| Crystal | Symmetry | System | Theory | Remark | Highest Γ-point phonon frequency [cm^-1] | observed |
|---|---|---|---|---|---|---|
| IrPt<sub>7</sub>Ge<sub>2</sub>Si<sub>6</sub> | Pm | - | PET-OMat-S (machine-learned potential) | without LO-TO splitting | 396 | - |
| In | P6/mmm | - | PBEsol | without LO-TO splitting | 106 | - |
| ZnO | F-43m | - | PBE | without LO-TO splitting | 359 | ZnO (P63mc): highest zone-centre phonon = 552 cm⁻¹ (the silent B1 mode, at 10 K, by inelastic neutron scattering, on a single crystal) |
| TaW<sub>2</sub> | Fmmm | -2.4% biaxial strain in the (001) plane | MACE-MPA-0 (machine-learned potential) | without LO-TO splitting | 187 | - |
| ZnSn<sub>3</sub>O<sub>4</sub> | P4mm | - | rVV10 | without LO-TO splitting | 516 | - |
| TaFeSb | F-43m | on the lattice of VFeSb | PBEsol | without LO-TO splitting | 326 | - |
| TiTaCo<sub>6</sub> | P4/mmm | - | LDA | without LO-TO splitting | 293 | - |
| In<sub>2</sub>HfMnSi<sub>2</sub> | P-3m1 | - | SevenNet-0 (machine-learned potential) | without LO-TO splitting | 175 | - |